DFT results

Crystal	Symmetry	Case	Theory	Calculated band gap [eV]	experimental value
germanium monoselenide (GeSe)	-	ultrathin sheet	DFT (LDA)	0.87	-
trigonal ordered ZnS0.5Se0.5	P3m1	biaxially strained by +1.6% in the (0001) plane, cell otherwise fixed	hybrid DFT (HSE06)	2.56	-
tetragonal bismuth sodium titanate (NaBiTi2O6)	P4mm	P = 8 GPa	DFT (LDA)	2.17	Bi0.5Na0.5TiO3 (rhombohedral perovskite, R3c) at ambient pressure: band gap 3.07 eV (powder, UV-vis absorption)
Ta2O5	Pmmn	-	HSE06@PBE	4.01	Ta2O5 (phase not stated): band gap 4.2 eV (300 K)
K2TaNbO6	R3m	+4.5% biaxial strain in the (0001) plane	hybrid DFT (HSE06)	3.97	unstrained KTa0.5Nb0.5O3 (alloy): band gap 3.6 eV
hexagonal germania (GeO2)	P6222	P = 6 GPa	PW91	3.22	GeO2 (rutile, P42/mnm) at ambient pressure: band gap 4.68 eV
monoclinic mercury(I) sulfate (Hg2SO4)	P2/c	(001) plane strained biaxially by -1%	vdW-DF2	1.42	-
α-Hg2MoO4	C2/c	+0.8% uniaxial strain along [001]	optB88-vdW	1.59	-
BN	Fmm2	-2.4% biaxial strain in the (010) plane	DFT (LDA)	3.10	unstrained BN (hexagonal, P63/mmc): band gap 6.0 eV (direct)
monoclinic Sc4InGaN6	C2/m	biaxially strained by -4.5% in the (001) plane, cell otherwise fixed	DFT (PBE)	0.88	-
hexagonal MoSSe	P63mc	(0001) plane strained biaxially by +1.5%	HSE06@PBE	1.09	MoSSe (P3m1): optical gap 1.68 eV (film, 1 layer, photoluminescence)
GeP	-	sheet, -1.2% biaxial strain in its plane	PW91	1.72	-
tetragonal CdSnSe2	P4/nmm	-	DFT (r2SCAN)	0.00	-
monoclinic HfPtTe4	P2/m	-	vdW-DF-C09	0.00	-
ordered W0.5Mo0.5O3	-	ultrathin sheet	hybrid DFT (HSE06)	2.34	-
trigonal ordered MoSe0.5Te1.5	P3m1	-	HSE03	0.48	-